In experiments on SrTiGeO5 (P21/c), the volume is 12.75 Å³/atom (diffraction).
Task: estimate the r2SCAN result for SrTiGeO5 (space group C2/c).
Answer: cell volume per atom 12.8 Å³ per atom

Q: What does r2SCAN+U+rVV10 give for AlMoCl6 (space group R-3)?
A: The maximum local magnetic moment is 2.10 μB, the magnetization is 0.00 T and the energy advantage of parallel spin alignment over the best alternative arrangement is -63 meV per magnetic atom.

Task: estimate the r2SCANh result for LuAuO2 (space group R-3m).
Answer: E_f -2.43 eV atom⁻¹

In the lab, BiMnO3 (perovskite) shows a density of 8.43 g/cm³ (from unit-cell volume).
Task: estimate the r2SCAN+U result for monoclinic bismuth manganite (space group C2/c).
Answer: mass density 8.41 g cm⁻³

Q: What does r2SCAN+rVV10 give for potassium hexafluoroprotactinate(V) (space group Cmme)?
A: The mass density is 4.88 g cm⁻³, the formation energy with respect to competing phases is -39 meV/atom and the cohesion energy is 5.55 eV atom⁻¹.

Q: What does r2SCAN give for CeB2C (space group R-3m)?
A: The maximum local magnetic moment is 0.61 μB, the magnetization is 0.00 T, the absolute value of the spin polarization at EF is 0.0 % and the energy advantage of parallel spin alignment over the best alternative arrangement is -10 meV per magnetic atom.

Task: estimate the PBE result for NiFeP2S2 (space group P21).
Answer: E_f -0.49 eV atom⁻¹

Q: What does r2SCAN+U give for PbMnO(BO3) (space group Pnma)?
A: The bulk modulus is 65 GPa.

In experiments on Ba2CaMoO6 (Fm-3m), the volume is 14.71 Å³/atom (diffraction).
Q: What does r2SCAN give for cubic double perovskite Ba2CaMoO6?
A: The cell volume per atom is 14.8 Å³ per atom.

Task: estimate the PBE result for MgH2P2O5 (space group C2).
Answer: net spin moment 0.00 μ_B/atom

Task: estimate the r2SCAN result for CsGaO2 (space group C2/c).
Answer: E_f -1.91 eV atom⁻¹

Task: estimate the PBE result for TiCoH6 (space group F-43m).
Answer: net spin moment 0.00 μ_B/atom

Q: What does PBEsol give for WBO4 (space group I41/amd)?
A: The mass density is 8.15 g cm⁻³ and the density of states at the Fermi level is 0.15 per eV per atom.

Q: What does DD-r2SCANH give for Ca(HSO4)2·H2O (space group C2/c)?
A: The Eg^dir − Eg (DD-r2SCANH) is 0.14 eV.

Task: estimate the r2SCAN result for Mg6PtO8 (space group Fm-3m).
Answer: net spin moment 0.00 μ_B/atom

Q: What does PBE give for Zr3Si2OS3 (space group P4/nmm)?
A: The mass density is 5.07 g cm⁻³, the formation energy with respect to competing phases is 17 meV/atom, the cohesion energy is 6.09 eV atom⁻¹ and the density of states at the Fermi level is 0.13 per eV per atom.

Task: estimate the r2SCAN result for MgTa4C5 (space group I4/mmm).
Answer: cell volume per atom 11.1 Å³ per atom

Q: What does r2SCAN+rVV10 give for HgBeF4 (space group Fddd)?
A: The net spin moment is 0.00 μ_B/atom.

Task: estimate the r2SCAN result for Th3Sc (space group Pm-3m).
Answer: shear elastic modulus 32 GPa and Young's modulus 80 GPa

Task: estimate the DD-RSH-CAM with spin-orbit coupling result for cesium calcium chloride (space group P63/mmc).
Answer: calculated smallest vertical gap relative to the band gap Eg, both from DD-RSH-CAM 0.00 eV

Task: estimate the r2SCAN result for GaOs2O6 (space group P21/c) (remark: the magnetic order is undecided).
Answer: net spin moment 0.00 μ_B/atom

Q: What does HSE06 give for stannite Cu2HgGeTe4 (space group I-42m)?
A: The calculated minimum direct band gap is 0.42 eV.

Task: estimate the r2SCAN+rVV10 result for NaNi2AlO6 (space group C2/m).
Answer: E_f -1.73 eV atom⁻¹

Task: estimate the HSE06 result for AcSeBr (space group P21/c).
Answer: calculated minimum direct band gap 3.69 eV

Q: What does r2SCAN+rVV10 give for Zr3MnN (space group Cmcm) (spin-unpolarized)?
A: The calculated bandgap is 0.00 eV.

Task: estimate the PBE result for Sr2ZnAs2 (space group Pmmn).
Answer: net spin moment 0.00 μ_B/atom

Q: What does r2SCAN+rVV10 give for NaH2BS3O12 (space group C2)?
A: The E_f is -1.55 eV atom⁻¹.

Task: estimate the r2SCAN result for Lu2Fe3Si (space group R-3m).
Answer: mass density 9.72 g cm⁻³, formation energy with respect to competing phases 30 meV/atom, cohesion energy 4.88 eV atom⁻¹ and density of states at the Fermi level 0.52 per eV per atom

Q: What does PBEsol give for Pb2SnF6 (space group P21)?
A: The E_f is -2.30 eV atom⁻¹.

Task: estimate the r2SCAN+U+rVV10 result for NiHPO4·4H2O (space group P1).
Answer: E_f -1.35 eV atom⁻¹

Q: What does r2SCAN give for FePt5Si (space group P4/mmm)?
A: The mass density is 16.70 g cm⁻³, the cohesion energy is 5.90 eV atom⁻¹ and the density of states at the Fermi level is 0.376 per eV per atom.

Task: estimate the r2SCAN result for AcCo2Ge2 (space group I4/mmm).
Answer: net spin moment 0.00 μ_B/atom